DFT results

| Compound | Symmetry | measured | Method | Remark | Result |
|---|---|---|---|---|---|
| TaIBr4 | P-1 | - | HSEsol | - | volume 35 Å³/atom |
| CdZr2O5 (cadmium zirconium oxide) | Cmcm | - | HSE | - | theoretical band gap 5.1 eV |
| La4AgTe3 | P2/c | - | Boltzmann equation in r²SCAN+rVV10 | without scattering by electrons; metallic, and in good metals electrons carry most of the heat; the lattice part leaves out scattering by electrons, so may be too high | ratio of the best direction's lattice thermal conductivity to the worst's at 300 K by the Boltzmann equation in r2SCAN 1.12; lattice thermal conductivity in its worst direction at 300 K by the Boltzmann equation in r2SCAN 8.55 W/(m K); mean lattice thermal conductivity at 300 K by the Boltzmann equation in r2SCAN 8.92 W/(m K) |
| ordered MgTe0.5Se0.5 | R3m | - | r²SCAN+rVV10 | - | density 3.58 g/cm³; energy above competing phases 38 meV/atom; cohesive energy 3.42 eV/atom |
| Sr4V4O11 (strontium vanadium oxide) | C2/m | - | HSE06, on the structure from r²SCAN, of the electrons alone, at long wavelengths | - | refractive index 2.142; birefringence 0.147 |
| Y4NiMn3O12 (yttrium nickel manganese oxide) | P-1 | - | r²SCAN+U | - | bulk modulus 184 GPa |
| MgSn2O5 (magnesium tin oxide) | Cmcm | - | HSE | - | complexity factor of the holes in HSE06 4.5; hole mass in HSE06, in the lightest direction 0.63 mₑ; hole mass in HSE06, in the heaviest direction 15.26 mₑ; least vertical distance from the holes' band to the next, near its edge, in HSE06 0.19 eV; assured complexity factor of the holes in HSE06 4.2; assured density-of-states mass of the holes in HSE06 3.78 mₑ |
| Pt3Au2 intermetallic | R-3m | - | r²SCAN | - | formation energy 0.0 eV/atom |
| Ta5W5Mo2 | P4/mmm | - | r²SCAN | - | resistivity at 300 K 5 μΩ cm |
| KAg3Te2 | C2/m | - | Meep, on r²SCAN+rVV10 with the gap of HSE06 | - | wire-grid extinction ratio at 193 nm 17.5 dB; wire-grid transmittance at 193 nm 27 % |
| Li2C6N9H2Cl | P1 | - | r²SCAN | - | electronic permittivity by r2SCAN 3.75 |
| Pd5P2 (palladium phosphide) | C2/c | - | r²SCAN | - | shear modulus 32 GPa; Young's modulus 90 GPa |
| TaTe5 (tantalum telluride) | Cmcm | - | optB86b-vdW | - | volume 31 Å³/atom |
| SrGaAsO | P63mc | - | r²SCAN | - | volume 21 Å³/atom |
| K4ZnBi2 intermetallic | C2221 | - | r²SCAN+rVV10 with the gap of HSE06, with independent particles | - | film's extinction coefficient k at 193 nm 1.29; film's refractive index n at 193 nm 0.73 |
| ferroelectric orthorhombic zirconium oxide | - | ZrO2 (monoclinic, P21/c): smallest direct gap 5.3 eV (electron energy loss spectroscopy); ZrO2 (phase not stated): band gap 5.8 eV, density 5.8 g/cm³ (ceramic, 298 K) | PBE0 | - | theoretical least direct gap 6.46 eV; theoretical band gap with spin-orbit coupling 6.29 eV; density 6.04 g/cm³; energy above competing phases 21 meV/atom |
| In2Se5 (indium selenide) | C2/m | - | HSE | - | theoretical least direct gap 1.68 eV; theoretical band gap with spin-orbit coupling 1.42 eV |
| MgMnSe2 | R-3m | - | r²SCAN | - | volume 20 Å³/atom |
| ScIn3S6 (scandium indium sulfide) | R3 | - | Boltzmann equation in r²SCAN | - | share of the lattice thermal conductivity that is tunnelling between modes at 300 K by the Boltzmann equation in r2SCAN 8.78 %; ratio of the best direction's lattice thermal conductivity to the worst's at 300 K by the Boltzmann equation in r2SCAN 1.19; lattice thermal conductivity in its worst direction at 300 K by the Boltzmann equation in r2SCAN 2.61 W/(m K); mean width of the phonons, as a share of their frequency, at 300 K by the Boltzmann equation in r2SCAN 3.01 %; mean lattice thermal conductivity at 300 K by the Boltzmann equation in r2SCAN 2.77 W/(m K) |
| CaGa4O7 (calcium gallium oxide) | C2/c | - | MPB, on r²SCAN with the gap of HSE06 | - | least pitch of two waveguides at 450 nm 1234 nm |
| La2CoSn4 | Amm2 | - | r²SCAN | - | volume 27 Å³/atom |
| ordered ZnSe0.5S0.5 | P-4m2 | - | Boltzmann equation in r²SCAN | - | share of the lattice thermal conductivity that is tunnelling between modes at 300 K by the Boltzmann equation in r2SCAN 0.40 %; ratio of the best direction's lattice thermal conductivity to the worst's at 300 K by the Boltzmann equation in r2SCAN 1.13; lattice thermal conductivity in its worst direction at 300 K by the Boltzmann equation in r2SCAN 17.62 W/(m K); mean width of the phonons, as a share of their frequency, at 300 K by the Boltzmann equation in r2SCAN 1.36 %; mean lattice thermal conductivity at 300 K by the Boltzmann equation in r2SCAN 19.17 W/(m K) |
| AuGeAs | C2 | - | HSE06 with spin-orbit coupling where it matters, over all directions | - | electron effective mass 0.15 m_e |
| LuPtGe (lutetium platinum germanide) | Pnma | - | r²SCAN | - | density 13.25 g/cm³; energy above competing phases -81 meV/atom; cohesive energy 5.81 eV/atom; states at Fermi level 0.34 per eV per atom |